DFT results

1. LuYBi2O6 (R3): HSE06 theoretical energy gap 4.22 eV
2. indium tin bromide (InSn2Br5) (I4/mcm): HSE06 theoretical energy gap 2.96 eV
3. intermetallic Li4Sr3Bi4 (Immm): r2SCAN+rVV10 theoretical energy gap 0.00 eV
4. potassium copper antimonide (K3Cu3Sb2) (R-3m): r2SCAN+rVV10 theoretical energy gap 1.38 eV
5. K2(NH3)H2 (Cm): optB86b-vdW theoretical energy gap 3.36 eV
6. Cs2NaSbSe4 (I-42m): GW (G0W0@r2SCAN) theoretical energy gap 3.38 eV
7. GeAsTe4I3 (P3m1): HSE06 theoretical energy gap 1.01 eV
8. thorium hafnium titanium oxide (ThHfTiO6) (Cm): r2SCAN theoretical energy gap 3.69 eV
9. potassium sodium aluminum telluride (KNaAl2Te4) (P4/mcc): r2SCAN+rVV10 theoretical energy gap 1.85 eV
10. CsSb5Te8 (C2/m): r2SCAN+rVV10 theoretical energy gap 0.43 eV
11. AgAu4 (I4/m): r2SCAN theoretical energy gap 0.00 eV
12. Cs2Te2O5 (Imm2): r2SCAN theoretical energy gap 2.13 eV
13. enargite-type copper thiophosphate: r2SCAN+rVV10 theoretical energy gap 1.38 eV
14. Ag2PtCl6 (silver chloroplatinate) (P-31m): HSE06 theoretical energy gap 1.86 eV
15. MgHgPO4 (P1): HSE06 theoretical energy gap 4.18 eV
16. sodium protactinium oxide (NaPaO3) (R-3): HSE06 theoretical energy gap 5.21 eV
17. rhombohedral LAO, start: r²SCAN: GW (G0W0@r2SCAN) theoretical energy gap 6.05 eV; vs experiment: band gap 5.6 eV (single crystal, optical measurement)
18. PbGe2O5 (C2/c): r2SCAN theoretical energy gap 2.83 eV
19. WO3 (Cm): r2SCAN+U theoretical energy gap 2.14 eV; vs experiment: WO3 (phase not stated): band gap 2.8 eV (orthorhombic)
20. yttrium niobium sulfide (YNb3S6) (R32): HSE06 theoretical energy gap 1.02 eV
21. ordered TlI0.5Cl0.5 (Fm-3m): HSE06 theoretical energy gap 2.22 eV
22. rhodium iridium carbide (Rh2Ir7C) (P-3m1): r2SCAN theoretical energy gap 0.00 eV
23. KLaO2 (P4/nmm): HSE06 theoretical energy gap 3.70 eV
24. RbHgCrO4 (C2/m): an optimally tuned hybrid with spin-orbit coupling theoretical energy gap 3.95 eV